First-principles data

[MACE-MPA-0 (machine-learned potential)] cubic Ca2SbPO6 [Fm-3m], at 8 GPa: volume = 11.8 Å³ per atom
[DFT (LDA)] rhombohedral W2VN3 [R32], R32 chemical order, 42% hetero-pairs: formation energy = -0.95 eV per atom
[B3LYP] 2H-ScCuO2 [P63/mmc], -2.4% biaxial strain in the (10-10) plane: calculated band gap = 3.95 eV [experimental value: unstrained ScCuO2 (phase not stated): optical gap 3.3 eV]
[DFT (PBEsol)] monoclinic ZrO2, -3% (001) biaxial strain: volume = 11.3 Å³ per atom [experimental value: unstrained ZrO2 (P21/c): volume 11.88 Å³/atom (diffraction)]
[DFT (PBEsol)] BaSb2Te4, 2D form, constrained to the PbSb2Te4 lattice: ionization potential = 5.24 eV
[GFN1-xTB (tight binding)] hexagonal ordered Si0.5Ge0.5 [P-6m2]: bulk modulus = 78 GPa
[DFT (PBEsol)] Al4TeSe2S, sheet, +4% uniaxial strain in its plane, at right angles to a shortest lattice vector, other dimensions held (remark: doubtful): ionization potential = 5.38 eV
[PBE+U] SrNi4O7 [C2/c]: lattice constant a = 13.74 Å, lattice constant b = 9.297 Å, lattice constant c = 5.651 Å, β of the conventional cell = 108.2 °
[PBE+D3(BJ)] hexagonal ordered In0.5Ga0.5S [P-6m2], ε_[0001] = +3%, uniaxial: energy relative to the unstrained cell = 1.785 meV/atom, uniaxial stress, positive in tension = 0.853 GPa
[PET-OMat-S (machine-learned potential)] orthorhombic NiPtFe2 [Pmmm]: volume = 11.8 Å³ per atom
[LAK] tetragonal MgNaAs [P4/nmm]: calculated band gap = 1.95 eV
[DFT (r2SCAN)] Si2CGe [Pmn21]: density of states within about 0.2 eV of the Fermi level = 0.092 states/eV per atom
[WC] rhombohedral Al4NiRhMo2 [R-3m], at 12 GPa: density of states within about 0.2 eV of the Fermi level = 1.041 states/eV per atom
[HSE03] trigonal Ca2BaF6 [P-3m1], constrained to the SrCa2F6 lattice: calculated band gap = 8.98 eV
[DFT (r2SCAN)] monoclinic Cr2Na5F13 [C2/m]: largest spin moment on one atom = 2.040 μB
[vdW-DF-C09] monoclinic NiMnP2S6 [C2] (remark: doubtful: the gap is so narrow that the bands may be inverted): mean electron effective mass = 1.06 electron masses
[MS2] orthorhombic BiCuSCl2 [Cmcm] (remark: doubtful): hole mass (harmonic mean over directions) = 1.189 m_e
[DFT (PBE)] rhombohedral Ti8C5 [R-3m], -3.6% (0001) biaxial strain: strain normal to the (0001) plane = 2.009 %
[LAK] monoclinic GaInZnTe4 [C2], +3% (001) biaxial strain: hole mass (harmonic mean over directions) = 0.269 m_e
[DFT (PBE)] ZrTa3Nb4N8 [P3m1], +1.5% biaxial strain in the (0001) plane, other dimensions held: density of states within about 0.4 eV of the Fermi level = 0.255 states/eV per atom, energy relative to the unstrained cell = 11.20 meV/atom, mean in-plane stress, positive in tension = 10.92 GPa
[CHGNet 0.3.0 (machine-learned potential)] Sc4AlN5 [I4/mmm], at 10 GPa: lowest optical phonon at the zone centre (negative if imaginary) = -135.0 cm⁻¹
[WC] Co7PtPd6 [P4/mmm]: density of states within about 0.4 eV of the Fermi level = 1.210 states/eV per atom, spin polarisation near the Fermi level = -70.89 %, largest spin moment on one atom = 1.914 μB
[MEAM (force field)] cubic NbC, (001) biaxial strain, ε∥ = +2.25%, ε⊥ = 0 (remark: without LO-TO splitting): highest zone-center phonon frequency = 543 cm⁻¹ [experimental value: unstrained NbC (Fm-3m): zone-centre TO phonon 17 THz, or 567 cm⁻¹ (zone-centre optical mode, TO and LO not distinguished)]
[PET-OMat-S (machine-learned potential)] monoclinic ordered Cd0.5Hg0.5S0.5Te0.5 [P2], -1.5% (100) biaxial strain: volume = 27.9 Å³ per atom